SrGa4 (I4/mmm): theory against experiment

Volume. Calculations give 20.53 Å³/atom with DFT-PBEsol, 20.55 Å³/atom with PET-OMAD-S (machine-learned potential), 21.88 Å³/atom with SevenNet-0 (machine-learned potential), 19.67 Å³/atom with DFT (LDA), 20.93 Å³/atom with DFT-r2SCAN, 21.81 Å³/atom with MACE-MPA-0 (machine-learned potential), 20.56 Å³/atom with r2SCAN+D3(BJ), 20.82 Å³/atom with PET-MAD-S 1.6 (machine-learned potential), 21.86 Å³/atom with PET-OMat-S (machine-learned potential), 20.84 Å³/atom with WC, 22.03 Å³/atom with DFT-PBE, 21.41 Å³/atom with DFT-HSE06 and 20.62 Å³/atom with r2SCAN+rVV10. In the lab it is 21.22 Å³/atom (120 K, diffraction) and 21.19 Å³/atom (diffraction).

Lattice constant a. Calculations give 4.497 Å with DFT-PBE, 4.422 Å with DFT-r2SCAN and 4.393 Å with DFT-PBEsol. Experiment gives 4.447 Å (120 K, diffraction).

Lattice constant c. Calculations give 10.68 Å with DFT-r2SCAN, 10.64 Å with DFT-PBEsol and 10.85 Å with DFT-PBE. Measurements give 10.75 Å (diffraction).